Simulation summary

| compound | symmetry | system | functional | volume [Å³ per atom] | expt. |
|---|---|---|---|---|---|
| MgHgAs4 | F222 | - | DFT (r2SCAN) | 25.1 | - |
| ZnBe13S15 | Cm | - | DFT (r2SCAN) | 14.9 | - |
| Pu2C3-type thorium sesquicarbide | - | - | DFT-PBEsol | 15.2 | - |
| Li3BiTe | I4/mmm | - | r²SCAN+rVV10 | 23.7 | - |
| Ba₄Al₂O₇ | P6₃/mmc, no. 194 | - | DFT-PBEsol | 19.4 | - |
| Ti₈NbSi₂ | Pbam, no. 55 | - | DFT (LDA) | 15.5 | - |
| Y₃AlSi₅ | I4₁md, no. 109 | - | DFT-PBEsol | 19.1 | - |
| Zn₂(BF₄)As | Cc, no. 9 | - | r²SCAN+rVV10 | 16.2 | - |
| Si₁₆BC₁₄N | Pmm2, no. 25 | - | r²SCANh | 10.3 | - |
| Pa2HfSnN4 | P4/mmm | - | DFT (r2SCAN) | 17.3 | - |
| PtZn4 | Cmcm | - | DFT (r2SCAN) | 14.0 | - |
| YZrPd₆ | Fm3̄m, no. 225 | - | DFT (r2SCAN) | 16.5 | - |
| ScRu₄Si₃ | R3̄m, no. 166 | - | DFT (r2SCAN) | 13.1 | - |
| NaMgBi | Pbca | - | DFT (r2SCAN) | 27.9 | - |
| CdSiO3 | C2/c | - | DFT (r2SCAN) | 12.2 | CdSiO3 (P21/c): volume 12.62 Å³/atom (293 K, diffraction) |
| NbTe₃ | Cmcm, no. 63 | - | vdW-DF3-opt2 | 26.2 | - |
| Ra₄Ba₄PtHf₇O₂₄ | P3̄m1, no. 164 | - | DFT (r2SCAN) | 15.1 | - |
| Cu₇Ge₂ | P6̄2m, no. 189 | - | DFT-PBEsol | 12.3 | - |
| HfP2O7 | P21/c | - | HSEsol | 14.2 | - |
| LuBi3O6 | R3 | - | DFT (r2SCAN) | 15.7 | - |
| OsW₂Te₄ | C2/m, no. 12 | - | r²SCAN+rVV10 | 21.9 | - |
| MgMnB₄ | Pbam, no. 55 | spin-restricted | hybrid DFT (HSE06) | 8.5 | - |
| MgTiNb₂O₈ | P2, no. 3 | spin-restricted | DFT (r2SCAN) | 11.0 | - |
| Bi2MoTe2 | Pmm2 | - | r²SCAN+rVV10 | 29.4 | - |